Calculated properties

When B3 AlP is calculated with DFT-LDA, the ΔHf is -0.61 eV per atom. In the lab, it shows a formation enthalpy of -166.6 kJ/mol (sphalerite).

When trigonal Hg3Bi2 (#164) is calculated with PET-OMAD-S (machine-learned potential) (remark: doubtful: it relaxed to a cell whose proportions differ from the given one's by over 8%), the lowest optical phonon frequency at Γ (imaginary shown as negative) is 37.69 1/cm.

When orthorhombic Ca2FePtAs2 (#26) is calculated with DFT (PBE), the magnetic moment is 0.00 Bohr magnetons per atom.

When orthorhombic Pb2SbTaO6 (#38) is calculated with DFT (PBEsol), the average volume per atom is 15.3 Å³/atom.

When paraelectric LiNbO3 (R-3c) (-3% biaxial strain in the (0001) plane) is calculated with HSE06@PBE, the calculated direct band gap is 4.806 eV. In experiments on unstrained LiNbO3 (R3c), the smallest direct gap is 4.12 eV (optical absorption).

When trigonal ordered Ge0.25Si0.75O2 (#150) (P321 order with 50% unlike pairs) is calculated with r2SCAN meta-GGA, the total energy with respect to the P3-ordered phase is 0.017 meV/atom.

We ran r2SCAN meta-GGA on orthorhombic Al2GaNAs2 (#71) (at 2 GPa) and found that its average volume per atom is 14.6 Å³/atom.

When orthorhombic ScGeSbTe4 (#67) is calculated with r2SCAN meta-GGA, the calculated Eg is 0.00 eV.

When cubic PbTiO3 (at 4 GPa) is calculated with PBE0, the calculated direct band gap is 3.400 eV.

When orthorhombic SrFePt (#74) is calculated with DFT (PBEsol), the distance from strontium to the furthest atom in its first coordination sphere is 3.418 angstrom.

When Sn2SSe (Pmm2) is calculated with DFT (PBEsol), the ΔHf is -0.44 eV per atom.

We ran DFT (PBEsol) on orthorhombic MgFeO2 (#47) (+0.5% biaxial strain in the (001) plane) and found that its magnetic moment is 0.00 Bohr magnetons per atom.